Computed values

When Sn substituting for Ti in MgScTiS4 in Imma (1 in 4) is calculated with r²SCAN, the lattice constant a is 7.525 Å, the lattice constant b is 7.488 Å, the lattice constant c is 10.55 Å, the mean distance from the doped site to its 6 nearest neighbours is 2.672 Å and the change in volume per atom is 2.152 %.

We ran r²SCAN on an Au dopant on a Pd site in potarite (PdHg) in #123 (25% Au doping) (remark: doubtful) and found that its lattice constant a is 3.023 Å and its lattice constant c is 3.971 Å.

We ran HSE06 on Hg2ZnS3 in #36 and found that its lattice constant a is 12.19 Å, its lattice constant b is 7.044 Å, its lattice constant c is 6.637 Å, its density is 6.559 g/cm³, its mean distance to the nearest neighbour is 2.421 Å and its shortest distance between two atoms is 2.351 Å.

When InGaAl2P4 in Amm2 is calculated with r²SCAN, the lattice constant a is 3.943 Å, the lattice constant b is 7.907 Å and the lattice constant c is 11.14 Å.

We ran r²SCAN+rVV10 on I substituting for S (site 1 of 4) in 6R-TaS2 in R3m (25% I) and found that its lattice constant a is 3.411 Å, its lattice constant c is 37.35 Å, its mean distance from the doped site to its 3 nearest neighbours is 2.852 Å and its change in volume per atom is 7.967 %.

When a P dopant on a S site (site 1 of 3) in a sheet of In2Ga2S3Te3 (site fraction 1/6) is calculated with r²SCAN, the lattice constant a is 3.855 Å, the lattice constant b is 6.767 Å, the height between the outermost atoms is 8.151 Å, the mean distance from the doped site to its 3 nearest neighbours is 2.342 Å and the change in area per atom is -0.653 %.

We ran r²SCAN on an I dopant on a Cl site in AgBi2Se3Cl in #11 (site fraction 1/4) and found that its lattice constant a is 8.214 Å, its lattice constant b is 4.148 Å, its lattice constant c is 11.30 Å, its mean distance from the doped site to its 2 nearest neighbours is 3.234 Å and its change in volume per atom is 2.785 %.

We ran r²SCAN+D3(BJ) on a Bi dopant on a S site (site 4 of 4) in Ta2WVS8 in #187 (site fraction 1/24) and found that its lattice constant a is 3.258 Å, its lattice constant c is 24.79 Å, its mean distance from the doped site to its 3 nearest neighbours is 2.914 Å and its change in volume per atom is 1.876 %.

We ran PBEsol on an In dopant on a Zn site (4-fold site) in Ba2AgZn3Sb4 in #21 (site fraction 1/9) and found that its lattice constant a is 7.058 Å, its lattice constant b is 7.139 Å, its lattice constant c is 10.37 Å, its mean distance from the doped site to its 4 nearest neighbours is 3.054 Å and its change in volume per atom is 1.898 %.

We ran r²SCAN on a Sn dopant on an Al site in AgCd2AlS4 in #121 (site fraction 1/4) and found that its lattice constant a is 5.843 Å, its lattice constant c is 11.19 Å, its mean distance from the doped site to its 4 nearest neighbours is 2.543 Å and its change in volume per atom is 2.656 %.

When K2Cr2O7 in #15 is calculated with HSE06, the lattice constant a is 13.25 Å, the lattice constant b is 7.503 Å and the lattice constant c is 7.516 Å. Experiment gives it a = 13.06, b = 7.37, c = 7.43 Å (X-ray diffraction, on the paper's own axes).

We ran r²SCAN on CsGaBr4 in #62 and found that its lattice constant a is 12.32 Å, its lattice constant b is 7.524 Å, its lattice constant c is 10.10 Å, its density is 3.706 g/cm³, its mean distance to the nearest neighbour is 2.575 Å and its shortest distance between two atoms is 2.326 Å.